First-principles data

Formula & Space group & System & Functional & Remark & Result & expt. \\
\hline
Ba2BiTaO6 & Pmm2 & +4.5% biaxial strain in the (100) plane, other dimensions held & DFT (PBE) & - & strain energy 22.51 meV atom⁻¹; average in-plane stress (tensile positive) 4.017 GPa & - \\
Al$_5$Cu$_6$ & No. 15 & - & PET-OMAD-S (machine-learned potential) & - & Hill shear modulus 30.95 GPa; isotropic Young's modulus in the Voigt–Reuss–Hill (VRH) scheme 84.73 GPa; Poisson's ratio (Voigt–Reuss–Hill average) 0.369; v$_L$ (polycrystal) 5.219 km/s; transverse acoustic velocity v$_T$ in polycrystalline form 2.379 km/s; Θ$_D$ (elastic) 329.3 K & - \\
berlinite-type GaO$_4$P & - & uniaxially strained by -1% along [11$\bar{2}$0] & DFT (PBE) & doubtful & harmonic mean of the directional hole effective masses 7.321 m0 & - \\
Al$_2$CPTl & No. 99 & - & HSE06 hybrid DFT & - & computed minimum direct band gap 1.395 eV & - \\
BiLuNi & No. 216 & cell parameters taken from LuNiSb & PBE+U & - & magnetic moment 0.00 μB/atom & - \\
AuPdSb$_4$Sn$_4$ & No. 21 & uniaxially strained by +2.4% along [010] & DFT (PBEsol) & doubtful & N(E) within ~0.2 eV of E$_F$ 0.511 states/eV per atom; strain energy 3.211 meV atom⁻¹ & - \\
As$_3$Au$_8$Sb & No. 38 & - & PBE+D3 & - & N(E) within ~0.4 eV of E$_F$ 0.420 states/eV per atom & - \\
Cs2HfCl6 & Fm-3m & - & DFT (PBE) & without LO-TO splitting & highest-frequency Γ mode without LO–TO splitting 315 cm-1 & - \\
CHf$_3$N$_3$Zr & No. 25 & -2% biaxial strain parallel to (001) & DFT (PBEsol) & - & atomic volume 11.4 Å³ per atom & - \\
YScGaN3 & P3m1 & - & HSE06 hybrid DFT & - & computed minimum direct band gap 2.888 eV & - \\
CoNi$_2$Pd & No. 187 & - & DFT-LDA & - & N(E) within ~0.2 eV of E$_F$ 1.327 states/eV per atom; mean Fermi velocity ⟨v$_F$⟩ 2.610 10⁵ m/s; electron spin polarization in an energy window around E$_F$ -70.67 %; highest spin magnetic moment among all atomic sites 1.792 μB & - \\
Ga$_2$Na$_2$Se$_3$Te & No. 156 & cell parameters taken from In$_2$Ga$_2$Se$_3$Te & PBEsol+D3(BJ) & - & N(E) within ~0.4 eV of E$_F$ 0.604 states/eV per atom & - \\
NaNbCl6 & - & sheet & HSE06@PBE & - & computed band gap 4.00 eV & - \\
Ga$_3$O$_7$P & No. 160 & +3% biaxial strain parallel to (0001) & GFN1-xTB (tight binding) & - & strain energy 14.00 meV atom⁻¹; average in-plane stress (tensile positive) 6.141 GPa & - \\
CoPtRuSi$_6$ & No. 156 & - & PET-OMat-S (machine-learned potential) & - & K$_0$ 156 GPa & - \\
Hg2SSe & P3m1 & - & DFT (PBE) & doubtful & Hill shear modulus 13.47 GPa; isotropic Young's modulus in the Voigt–Reuss–Hill (VRH) scheme 36.79 GPa; second-order elastic constant C$_{11}$ 64.04 GPa; second-order elastic constant C$_{12}$ 40.09 GPa; second-order elastic constant C$_{13}$ 31.18 GPa; second-order elastic constant C$_{33}$ 77.27 GPa & - \\
orthorhombic HNaO & - & - & DFT (PBE) & doubtful & harmonic mean of the directional hole effective masses 1.427 m0 & - \\
Cd3ZnTe2Se2 & Pm & -1.5% biaxial strain in the (001) plane & DFT (PBEsol) & - & longest center-to-vertex distance in the Se coordination polyhedron 2.653 Å; out-of-plane strain normal to (001) 1.518 % & - \\
BaO$_3$Pb & No. 74 & +1% strain along [100], no Poisson relaxation & DFT (PBEsol) & - & strain energy 0.718 meV atom⁻¹; uniaxial normal stress (compression negative) 1.865 GPa & - \\
AuAg2Bi2 & Cmce & -1.2% biaxial strain in the (100) plane & r2SCAN meta-GGA & doubtful & N(E) within ~0.2 eV of E$_F$ 0.430 states/eV per atom & - \\
SSeSn & - & sheet & r²SCAN+rVV10 & - & computed minimum direct band gap 1.649 eV & - \\
In$_{2}$GaAlO$_{6}$ & #146 & - & SevenNet-l3i5 (machine-learned potential) & - & K$_0$ 180 GPa & - \\
Ag$_2$Au$_2$SbSn & No. 25 & - & MACE-MPA-0 (machine-learned potential) & - & ΔH$_f$ -0.01 eV atom⁻¹ & - \\
Ta3NbCr2N6 & Pm & spins alternating (001) planes & vdW-DF-C09 & doubtful: it includes the strain energy of another functional's geometry & energy relative to the FM-initialized state 53.23 meV per Cr atom & - \\
InS$_2$Tl & No. 140 & cell parameters taken from TlInSe$_2$ & optB88-vdW & without LO-TO splitting & highest-frequency Γ mode without LO–TO splitting 302 cm-1 & - \\
InGaAlP3 & Imm2 & - & GW (G₀W₀@PBE) & - & computed minimum direct band gap 2.278 eV & - \\
InO$_6$TlV$_2$ & No. 148 & ordered, space group R$\bar{3}$, 100% unlike pairs & MS2 & doubtful: it includes the strain energy of another functional's geometry & total energy with respect to the R3-ordered phase 9.043 meV atom⁻¹ & - \\
B2 AlRu & No. 221 & - & r2SCAN meta-GGA & - & N(E) within ~0.2 eV of E$_F$ 0.749 states/eV per atom; mean Fermi velocity ⟨v$_F$⟩ 5.859 10⁵ m/s; unscreened plasma energy averaged over polarisation directions 8.019 eV; ρ$_{0λ}$ averaged over transport directions 5.544 10⁻¹⁶ Ω m² & - \\
MoS$_2$Te$_2$W & - & sheet, +2.4% in-plane biaxial strain & optB88-vdW & - & N(E) within ~0.2 eV of E$_F$ 0.356 states/eV per atom; strain energy 15.67 meV atom⁻¹; average in-plane stress (tensile positive) 2.785 N/m & - \\
Al$_5$Cu & No. 164 & uniaxially strained by -4.5% along [0001] & EAM (force field) & - & atomic volume 15.7 Å³ per atom & - \\
Ag$_2$AlAsZn$_2$ & No. 99 & - & DFT (PBEsol) & - & D$_{calc}$ 7.325 g/cc; avg. NN distance r$_{NN}$ 2.636 Å; lattice parameter along the a axis 4.011 Å; c-axis lattice parameter 6.317 Å; mean Zn-site bond distance (CN = 4) 2.726 Å & - \\
TeZn & No. 186 & at 6 GPa & bond-order (force field) & - & atomic volume 25.3 Å³ per atom & TeZn (F-43m) at ambient pressure: volume = 28.22 Å³/atom (diffraction) \\